DFT results

Q: What does r²SCAN give for Sn1 Zn2 (Cmcm, #63)?
A: The optical absorption per unit volume of a small spherical particle in water between 400 and 700 nm is 4.9 μm²/μm³ and the optical absorption per unit volume of a small spherical particle in water between 700 and 1350 nm is 1.5 μm²/μm³.

Task: estimate the r²SCAN result for PtAu8Zn2 (C2/m).
Answer: density of states at the Fermi level 0.30 per eV per atom

Q: What does r²SCAN give for TiCrNi14 (P4/mmm)?
A: The nearest-neighbour Ni–Ni distance is 2.46 Å, the nearest-neighbour bond length d(Cr–Ni) is 2.49 Å and the nearest-neighbour bond length d(Ti–Ni) is 2.49 Å.

Task: estimate the r²SCAN result for Ag1 P1 Pt5 (P4/mmm, #123).
Answer: bulk modulus 222 GPa

Q: What does r2SCAN shifted to the HSE06 gap give for Mg1 Nd2 O6 Ru1 (P21/c, #14) (remark: 4f levels left out)?
A: The computed E_onset − Eg is 0.07 eV, the direct-transition absorption onset at α = 10 × 10⁴ cm⁻¹ is 1.98 eV, the direct optical absorption coefficient α at λ = 589 nm is 36 per μm and the η_max of an ideal 0.5 μm thick solar cell (direct transitions only) is 14.2 %.

Task: estimate the r²SCAN result for SrCuS2 (P4/nmm).
Answer: optical absorption per unit volume of a small spherical particle in water between 400 and 700 nm 11 μm²/μm³ and optical absorption per unit volume of a small spherical particle in water between 700 and 1350 nm 19 μm²/μm³

Q: What does r²SCAN give for Cs2 F12 K1 Sc3 (R-3m, #166)?
A: The EFG tensor eigenvalue Vzz for Cs is -2.36 ×10²¹ V/m², the quadrupole asymmetry parameter for cesium is 0.00, the modulus of the cesium nuclear quadrupole coupling e²Qq/h is 0.196 MHz, the highest NQR transition frequency for Cs is 0.042 MHz, the EFG tensor eigenvalue Vzz for K is 2.80 ×10²¹ V/m² and the quadrupole asymmetry parameter for potassium is 0.00.

Task: estimate the HSE result for Ce1 K1 O6 V1 W1 (Cm, #8).
Answer: computed direct band gap 1.43 eV

Task: estimate the r²SCAN result for Ca2ZrF8 (I-42m).
Answer: mn* parallel to the (001) plane 13 mₑ and conduction-band effective mass along c 8.3 mₑ

Q: What does r²SCAN give for Mo15 V1 (Cmmm, #65)?
A: The real part of the dielectric constant at a wavelength of 633 nm is 0.18 and the dielectric loss factor ε″ at 633 nm wavelength is 31.

Q: What does r2SCAN with spin–orbit coupling give for Cs1 Mo1 O6 Ta1 (Imma, #74)?
A: The valence-band spin splitting is 0.00 meV, the k-linear spin-splitting coefficient of the valence band is 0.00 eV Å, the spin-splitting energy ΔE (CB) is 0.00 meV and the spin-splitting strength α in the conduction band is 0.00 eV Å.

Q: What does r2SCAN+rVV10 give for O3 Rb4 Tl1 (Cc, #9)?
A: The ⟨V_Bader⟩(Rb) is 27.7 Å3, the ⟨V_Bader⟩(Tl) is 32.2 Å3 and the ⟨V_Bader⟩(O) is 18.9 Å3.

In experiments on KFe(SO4)2 (C2/m), the formation enthalpy is -2042 kJ/mol (powder, 298 K, high-temperature oxide melt drop solution calorimetry).
Q: What does r2SCAN+U give for KFe(SO4)2 (P-3)?
A: The heat of formation is -1.79 eV atom⁻¹.

Q: What does r²SCAN give for Ag4 La1 Sn4 Y2 (Immm, #71)?
A: The average imaginary part of the interband relative permittivity (800–2500 nm) is 20.

Task: estimate the r²SCAN result for Ca1 Cu1 La1 Pd1 (Amm2, #38).
Answer: elastic modulus c44 22.3 GPa, elastic modulus c55 25.8 GPa and elastic modulus c66 18.0 GPa

Q: What does r²SCAN give for In1 Mg1 Ni1 (P21/m, #11)?
A: The heat of formation is -0.15 eV atom⁻¹.

Task: estimate the r²SCAN result for TlGdBeF6 (P21/m).
Answer: Weiss temperature θW 0.23 K

Q: What does r²SCAN give for N3 Pu1 Ra2 (Cmcm, #63)?
A: The heat of formation is -0.89 eV atom⁻¹.

Q: What does r²SCAN give for Al1 Hf1 Ru1 (P-62m, #189)?
A: The density of states at the Fermi level is 0.66 per eV per atom.

Task: estimate the r²SCAN result for HfTiCo2Bi2 (Pm).
Answer: computed VBM–CBM gap 1.05 eV

Q: What does r²SCAN give for Au1 In3 La3 (C2/m, #12)?
A: The maximum ρλ over the transport axes is 65.0 ×10⁻¹⁶ Ω m².

Task: estimate the r²SCAN result for Pt7GaGe2Bi2 (I4/mmm).
Answer: average net Bader charge per Pt atom -0.54 e, average net Bader charge per Ga atom 0.99 e, average net Bader charge per Ge atom 0.69 e and average net Bader charge per Bi atom 0.71 e

Task: estimate the r2SCAN+rVV10 shifted to the HSE06 gap result for RbNa2PmI6 (R3).
Answer: refractive index n (λ → ∞) 1.88, high-frequency dielectric constant 3.54, optical constant n at 589 nm 1.94, long-wavelength birefringence 0.005, refractive-index anisotropy at 589 nm 0.006 and Abbe value 19

Q: What does r²SCAN give for Ca3 Fe4 Si4 (I-43m, #217)?
A: The ⟨V_Bader⟩(Ca) is 13.9 Å3, the ⟨V_Bader⟩(Fe) is 14.3 Å3 and the ⟨V_Bader⟩(Si) is 24.5 Å3.